Q: What does r2SCAN meta-GGA give for Ge<sub>5</sub>C<sub>7</sub> (Cm) (under 4 GPa pressure)?
A: The lattice parameter a is 13.23 Å, the lattice constant b is 2.852 Å, the unit-cell parameter c is 7.653 Å, the ρ<sub>calc</sub> is 5.240 g/cm^3, the average nearest-neighbor distance ⟨d<sub>NN</sub>⟩ is 1.741 Å and the shortest center-to-vertex distance in the C coordination polyhedron is 1.338 Å.

Q: What does DFT (PBE) give for MnVB<sub>3</sub> (Cmcm)?
A: The lattice parameter a is 3.023 Å, the lattice constant b is 17.89 Å and the unit-cell parameter c is 2.973 Å.

In experiments on Li6TeO6 (R-3), a = 7.92, c = 6.964 Å (diffraction).
Task: estimate the DFT (PBE) result for Li<sub>6</sub>TeO<sub>6</sub> (R-3).
Answer: lattice parameter a 5.793 Å, unit-cell parameter c 13.66 Å, ρ<sub>calc</sub> 3.329 g/cm^3, average nearest-neighbor distance ⟨d<sub>NN</sub>⟩ 1.925 Å, shortest center-to-vertex distance in the Li coordination polyhedron 1.922 Å and distance from Li to its farthest first-shell neighbor 2.107 Å

Experimentally, unstrained ZrBr (R-3m) has a = 3.503, c = 28.071 Å (Guinier X-ray powder diffraction).
Q: What does PBE+D3(BJ) give for ZrBr (R-3m) (biaxially strained by +1.6% in the (0001) plane)?
A: The lattice parameter a is 3.543 Å, the unit-cell parameter c is 27.79 Å, the ρ<sub>calc</sub> is 5.644 g/cm^3, the average nearest-neighbor distance ⟨d<sub>NN</sub>⟩ is 2.771 Å, the shortest center-to-vertex distance in the Zr coordination polyhedron is 2.771 Å and the distance from Zr to its farthest first-shell neighbor is 3.091 Å.

Task: estimate the DFT (PBEsol) result for a two-dimensional (2D) nanosheet of AlGe2S5Sb.
Answer: lattice parameter a 3.701 Å, average nearest-neighbor distance ⟨d<sub>NN</sub>⟩ 2.574 Å, height difference Δz between the highest and lowest atoms 12.26 Å, shortest center-to-vertex distance in the S coordination polyhedron 2.374 Å and distance from S to its farthest first-shell neighbor 2.850 Å

Task: estimate the DFT (PBE) result for TaBiCa<sub>2</sub>O<sub>6</sub> (I4/m).
Answer: lattice parameter a 5.834 Å, unit-cell parameter c 8.475 Å, ρ<sub>calc</sub> 6.518 g/cm^3, average nearest-neighbor distance ⟨d<sub>NN</sub>⟩ 2.126 Å, shortest center-to-vertex distance in the O coordination polyhedron 1.977 Å and distance from O to its farthest first-shell neighbor 2.009 Å

When Mg3As2 (P-3m1) is measured, a = 4.264, c = 6.738 Å (La2O3 type). When Mg3As2 (phase not stated) is measured, the density is 3.148 g/cm³ (298 K, cubic).
Task: estimate the DFT (PBEsol) result for trigonal Mg<sub>3</sub>As<sub>2</sub>.
Answer: lattice parameter a 4.262 Å, unit-cell parameter c 6.679 Å, ρ<sub>calc</sub> 3.521 g/cm^3, average nearest-neighbor distance ⟨d<sub>NN</sub>⟩ 2.665 Å, shortest center-to-vertex distance in the Mg coordination polyhedron 2.607 Å and distance from Mg to its farthest first-shell neighbor 2.897 Å

Task: estimate the DFT-LDA result for Cd<sub>3</sub>ZnTe<sub>4</sub> (P-43m).
Answer: lattice parameter a 6.317 Å, ρ<sub>calc</sub> 6.013 g/cm^3, average nearest-neighbor distance ⟨d<sub>NN</sub>⟩ 2.679 Å, shortest center-to-vertex distance in the Zn coordination polyhedron 2.621 Å and distance from Zn to its farthest first-shell neighbor 2.621 Å